We ran GGA-PBE on ordered Sc0.8In0.2N [R-3m] and found that its calculated widest band gap in the vicinity of the Fermi level is 0.448 eV and its calculated energy separation between the highest filled and lowest empty states is 0.448 eV.

We ran revPBE on ordered PbS0.5Se0.5 [R-3m] and found that its calculated widest band gap in the vicinity of the Fermi level is 0.328 eV and its calculated energy separation between the highest filled and lowest empty states is 0.328 eV. In experiments on PbS0.5Se0.5 (alloy, Fm-3m), the band gap is 0.33 eV (300 K).

We ran GGA-PBE on a substitutional carbon impurity at the nitrogen site (site 8 of 8) in ordered Ge0.5Si2.5N4 [Pm] (site fraction 1/16) and found that its calculated widest band gap in the vicinity of the Fermi level is 2.770 eV and its calculated energy separation between the highest filled and lowest empty states is 0.547 eV.

We ran GGA-PBE on B2PN [P-4m2] and found that its calculated widest band gap in the vicinity of the Fermi level is 0.478 eV and its calculated energy separation between the highest filled and lowest empty states is 0.478 eV.

We ran PBE0@PBE on lithium cesium sulfate [P63] and found that its calculated widest band gap in the vicinity of the Fermi level is 7.928 eV and its calculated energy separation between the highest filled and lowest empty states is 7.928 eV.

We ran HSE on Ge5Si [P3m1] and found that its calculated widest band gap in the vicinity of the Fermi level is 1.092 eV and its calculated energy separation between the highest filled and lowest empty states is 1.092 eV.

We ran rev-vdW-DF2 on a neutral Pt-on-Se antisite (next to 2 Pd and 1 Se) in PtPdSe2S2 [P-1] (24-atom cell) and found that its calculated widest band gap in the vicinity of the Fermi level is 0.350 eV and its calculated energy separation between the highest filled and lowest empty states is 0.350 eV.

When Sn substituting for In in InGaAlP3 [P3m1] (1 in 4) is calculated with GGA-PBEsol, the calculated widest band gap in the vicinity of the Fermi level is 1.046 eV and the calculated energy separation between the highest filled and lowest empty states is 0.000 eV.

When neutral antisite phosphorus on the indium sublattice in InAlPAs [R3m] (28-atom host supercell) is calculated with HSE06@PBE, the calculated widest band gap in the vicinity of the Fermi level is 0.783 eV and the calculated energy separation between the highest filled and lowest empty states is 0.783 eV.

When TiGeSi2O8 [Immm] is calculated with GGA-PBEsol, the calculated widest band gap in the vicinity of the Fermi level is 1.620 eV and the calculated energy separation between the highest filled and lowest empty states is 1.620 eV.

We ran PBE0 on neutral antisite arsenic on the thallium sublattice in thallium arsenic selenide [R3m] (28-atom host supercell) (remark: doubtful) and found that its calculated widest band gap in the vicinity of the Fermi level is 1.333 eV. In experiments on undoped Tl3AsSe3 (R3m), the band gap is 1.3 eV.

We ran GGA-PBE on neutral antisite tellurium on the germanium sublattice in a sheet of gallium germanium telluride (24-atom host supercell) and found that its calculated widest band gap in the vicinity of the Fermi level is 0.474 eV and its calculated energy separation between the highest filled and lowest empty states is 0.000 eV.

We ran RPBE on a neutral zirconium interstitial in HfZr2TiO8 [I-4] (24-atom host supercell) and found that its calculated widest band gap in the vicinity of the Fermi level is 2.178 eV and its calculated energy separation between the highest filled and lowest empty states is 0.222 eV.

When H substituting for O in α-quartz SiO2 [P3121] (1 in 18) is calculated with optB86b-vdW, the calculated widest band gap in the vicinity of the Fermi level is 2.869 eV and the calculated energy separation between the highest filled and lowest empty states is 1.280 eV. Experiment gives undoped SiO2 (P3121) a band gap of 8.6 eV (XPS valence edge plus core-level electron energy loss onset).

We ran PBE+D3(BJ) on a substitutional arsenic impurity at the tellurium site (site 1 of 4) in Sb4SeSTe4 [P1] (site fraction 1/12) and found that its calculated widest band gap in the vicinity of the Fermi level is 0.327 eV and its calculated energy separation between the highest filled and lowest empty states is 0.000 eV.

We ran GGA-PBE on a substitutional chlorine impurity at the oxygen site (site 6 of 6) in ordered Hf0.75Zr0.25O2 [Pmm2] (site fraction 1/16) and found that its calculated widest band gap in the vicinity of the Fermi level is 3.687 eV and its calculated energy separation between the highest filled and lowest empty states is 0.000 eV.